Computed values

beryllium zinc sulfide Be3Zn2S5 (R3m) by HSE -> calculated minimum direct band gap 4.396 eV
antimony trioxide (P31c) by r²SCAN -> calculated minimum direct band gap 2.261 eV [observed: Sb2O3 (Pccn): optical gap = 3.32 eV (taking the transition as direct, at an unstated temperature, by diffuse reflectance, on a powder)]
BaBiPO6 (P312) by r²SCAN+D3(BJ) -> calculated minimum direct band gap 2.105 eV
SbP3O4F4 (P1) by HSE06+D3(BJ) -> calculated minimum direct band gap 4.440 eV
MgCdGe2P4 (I-4), lattice parameters set to MgCdSi2P4 values by HSE -> calculated minimum direct band gap 1.989 eV
lithium thiogallate (P-4m2) by HSE -> calculated minimum direct band gap 3.428 eV [observed: LiGaS2 (Pna21): optical gap = 4.02 eV (at 80 K, from a Tauc plot of absorption, on a single crystal)]
ScZnAsO (P4/nmm) by DD-PBE0 -> calculated minimum direct band gap 1.524 eV
K2Na2OSe (P4mm), +1.6% equibiaxial strain in (100) by HSE -> calculated minimum direct band gap 2.669 eV
Li3PO4 (I-42m) by HSE -> calculated minimum direct band gap 8.560 eV, Hill shear modulus 48.10 GPa, Young's modulus (Voigt–Reuss–Hill average) 119.8 GPa, elastic constant C11 127.5 GPa, elastic constant C12 45.04 GPa, elastic constant C13 61.60 GPa [observed: Li3PO4 (Pnma): optical gap = 8.16 eV (single crystal, 293 K, optical absorption edge at K = 100 cm-1)]
Lu2IClBr4 (P1) by r²SCANh+SOC -> calculated minimum direct band gap 4.561 eV
Ba6S5Te (C2/m), +2.25% shear strain between [001] and [010] by GGA-PBEsol -> calculated minimum direct band gap 1.893 eV
SrBiAsO6 (P312), (0001) plane strained biaxially by +2.4%, remaining dimensions unchanged by BLYP -> calculated minimum direct band gap 1.069 eV